First-principles data

According to vdW-DF, alpha-TiAu (+1.6% [001] uniaxial strain) has a mean atomic volume of 17.9 Å³/atom. Measurements on unstrained TiAu (Pm-3m) find a volume of 17.23 Å³/atom (diffraction).

At the DFT (r2SCAN) level, Pb3Sn3S2Se4 [No. 164] shows a lowest zone-center optical phonon frequency (negative if imaginary) of -36.20 cm-1.

At the MACE-MPA-0 (machine-learned potential) level, PuAl3 [No. 166] (remark: not the ground state) shows a mean atomic volume of 19.4 Å³/atom.

According to WC, BSiAsN4 [No. 146] has a computed minimum direct band gap of 4.117 eV.

At the hybrid DFT (HSE06) level, NaNCO [Pm] shows a computed minimum direct band gap of 5.954 eV and a median of the energy distribution of optical transitions of 8.440 eV.

According to SevenNet-l3i5 (machine-learned potential), HfGeSe4 [No. 88] has a lowest zone-center optical phonon frequency (negative if imaginary) of 41.25 cm-1.

At the vdW-DF2 level, NaLiRu2Se6 [No. 5] (remark: doubtful: it includes the strain energy of another functional's geometry) shows a formation energy per atom of -0.36 eV per atom.

At the LAK level, PtPd2Al [No. 123] shows a D(E) averaged from about 0.2 eV below to about 0.2 eV above EF of 0.792 states/eV per atom and an average vF of 3.705 10⁵ m/s.

At the AM05 level, CaAl2ZrO6 [P4/mmm] shows a mean atomic volume of 9.7 Å³/atom.

At the DFT (r2SCAN) level, NaTbS2 [No. 166] shows a mean atomic volume of 22.7 Å³/atom.

At the DFT (r2SCAN) level, MgCd5ZnTe7 [No. 160] (+2% [11-20] uniaxial strain) shows an a of 4.574 Å, a unit-cell parameter c of 78.37 Å, a theoretical density of 5.346 g/cm³, a ⟨dNN⟩ of 2.789 Å, a shortest Te nearest-neighbour distance of 2.654 Å and a longest Te–neighbour distance in the first coordination sphere of 2.841 Å.

According to HSE06+D3(BJ), P4S9 [No. 14] has a computed bandgap of 3.46 eV.

At the r²SCAN+D3(BJ) level, ReW3Se7Te [No. 156] shows a computed bandgap of 0.00 eV.

At the r²SCAN+D3(BJ) level, C10H10Cl2CdN6O2 [P-1] shows an a of 3.701 Å, a unit-cell parameter b of 6.450 Å, a unit-cell parameter c of 14.16 Å, a theoretical density of 2.169 g/cm³, a ⟨dNN⟩ of 1.277 Å and a shortest Cd nearest-neighbour distance of 2.421 Å.

At the GW (G0W0@r²SCAN) level, CsH5P2O8 [No. 2] (+1.5% equibiaxial strain in (100)) shows a computed minimum direct band gap of 8.891 eV.

According to HLE17, W2V2S5Te3 [No. 156] (remark: doubtful) has a net magnetic moment μ of 0.00 μB per atom.

According to PET-OMat-S+D3(BJ) (machine-learned potential), C26H10N4 [No. 2] has a mean atomic volume of 10.7 Å³/atom. In experiments on it, the volume is 12.45 Å³/atom (100 K, diffraction).

At the r²SCAN+rVV10 level, Na3BiAs6Se12 [No. 147] shows a computed bandgap of 1.54 eV.

At the revM06 level, C6H9FO4 [P212121] (at 6 GPa) shows a computed minimum direct band gap of 7.939 eV.

At the mBEEF level, LaLuNi4Ga2 [No. 187] shows a mean atomic volume of 16.6 Å³/atom.

According to hybrid DFT (HSE06), AlGa4NP4 [No. 160] has an electron effective mass of 0.18 m0.

According to TASK, CsCuF3 [No. 127] has a net magnetic moment μ of 0.00 μB per atom.

At the HSE12 level, PtSn4 [No. 68] (ε = +1% along [100], all other strain components zero) shows a D(E) averaged from about 0.2 eV below to about 0.2 eV above EF of 0.213 states/eV per atom, an elastic strain energy of 1.144 meV atom⁻¹ and a uniaxial stress (tension positive) of 1.581 GPa.

At the optB88-vdW level, Au5Zn [No. 189] shows a D(E) averaged from about 0.2 eV below to about 0.2 eV above EF of 0.281 states/eV per atom.